At the a Pourbaix diagram (r²SCAN, with tabulated energies of ions and oxides) level, Sr2ZnAl (space group Amm2) (pH: 7) shows a thermodynamic driving force for aqueous decomposition at pH 7 and a potential of 1.23 V of 6.68 eV/atom, a mole fraction of constituent elements other than O and H leached or evolved as gas at 1.23 V, pH 7 of 62 % and a volume of oxygen-bearing solid decomposition products relative to the original volume at 1.23 V and pH 7 of 0.3.